Crystal  Space group  System  Method  Remark  Result  experiment
Ba2Se5S  C2  -  DSH+SOC  -  theoretical bandgap 1.90 eV  -
ScZn2  P6/mmm  -  GGA-PBEsol  -  atomic volume 16.7 Å^3/atom  -
CuPO₄  I-4, No. 82  -  PET-MAD-S 1.6 (machine-learned potential)  -  orientation-averaged phonon thermal conductivity at 300 K 13.03 W/(m K); phonon thermal conductivity perpendicular to the c-axis at 300 K 16.42 W/(m K); κL,c(300 K) 6.248 W/(m K); orientation-averaged phonon thermal conductivity at 300 K for isotopically pure material 13.11 W/(m K)  -
ZnAlBO₄  I-4, No. 82  -  HSE  -  theoretical minimum vertical band gap 6.348 eV  -
InAl₄Sb₃As₂  R3m, No. 160  -  r²SCAN  -  electron effective mass m* 0.14 m_e  -
B1 TaC  -  uniaxial [110] strain of +1.5%  LDA  -  atomic volume 10.9 Å^3/atom  unstrained TaC (Fm-3m): volume = 11.04 Å³/atom (diffraction)
Na₃TaO₄  C2/m, No. 12  -  LDA  -  formation energy from the elements -2.54 eV per atom  -
SnSiC  P-3m1  +3% uniaxial strain along [1-100]  GGA-PBEsol  -  atomic volume 18.0 Å^3/atom  -
Ba₂IrZnO₆  Fm-3m, No. 225  ε_biax = +2% in the (001) plane, all other strains zero  PET-OMat-S (machine-learned potential)  not the ground state; without LO-TO splitting  ω_max(Γ) 670 1/cm  -
SnGe3S2Se2  R3m  -1.5% biaxial strain in the (0001) plane  r²SCAN  doubtful: it relaxed to a cell whose proportions differ from the given one's by over 8%  lowest ω_opt(Γ) (< 0 if imaginary) 34.88 1/cm  -
Ga₄BP₅  I-4m2, No. 119  -  PET-OMat-S+D3(BJ) (machine-learned potential)  -  atomic volume 18.2 Å^3/atom  -
Sc2In2AlN5  R3m  at 4 GPa  GGA-PBEsol  -  theoretical minimum vertical band gap 2.337 eV  -
YScInN3  P3m1  -  GGA-PBEsol  -  incompressibility 185 GPa  -
BaCa₄Bi₂O₂  Pmm2, No. 25  -  GGA-PBEsol  doubtful: the cell and its end members may not have kept one structure  mixing enthalpy with respect to P4/mmm Ba₅Bi₂O₂ and P4/mmm Ca₅Bi₂O₂ 47.95 meV per atom  -
Sc₃TaO  Pm-3m, No. 221  -  r²SCAN  -  lattice constant a 4.420 Å; mass density 6.382 g/cc; average nearest-neighbor distance 2.393 Å; average bond length from Ta to its 12 closest atoms 3.125 Å  -
SnSi₅  P2/m, No. 10  constrained to the GeSi₅ lattice  LDA  -  theoretical bandgap 0.00 eV  -